formula, symmetry, system, theory, volume [Å³/atom], experiment
Mo2AgLuO8, P-3m1, at p = 20 GPa, PET-OMat-S (machine-learned potential), 13, -
KSbI4, C2/m, "(100) biaxial strain, ε = +1.5%", rev-vdW-DF2, 43, -
ZnCo2Hf2, P4/mbm, -, PET-OMat-S (machine-learned potential), 16, -
AlGa6As6Sb, R3m, -, DFT-r2SCAN, 24, -
Ga4Te2SeS, R3m, -, r²SCAN+rVV10, 27, -
AlNiCoNb, F-43m, -, SOGGA11, 14, -
ZnSnMg2O4, P2/m, at p = 4 GPa, MACE-MPA-0 (machine-learned potential), 11, -
SnAg2SrS3Se, P1, -, SevenNet-0 (machine-learned potential), 25, -
CsCl-type InLa, Pm-3m, -, optB88-vdW, 31, -
Pd5Au2Cu, I4/mmm, +2.25% uniaxial strain along [100], DFT-r2SCAN, 15, -
hexagonal zinc metatitanate, -, uniaxial [0001] strain of +0.5%, rigid-ion Morse (force field), 10, -
brunogeierite (GeFe2O4), -, "(111) biaxial strain, ε = -2%", DFT-r2SCAN, 10, unstrained GeFe2O4 (Fd-3m): volume 10.63 Å³/atom (diffraction)
Mn2N (dimanganese nitride), P-31m, -, OFR2, 10, -
beta-silver aluminium oxide, -, -, DFT-HSE06, 13, volume 12.73 Å³/atom (diffraction)
GaAl3P2Sb2, Amm2, -3% uniaxial strain along [001], DFT-PBEsol, 24, -
Zn2Ba2Se3S, C2/m, -, DFT-PBEsol, 33, -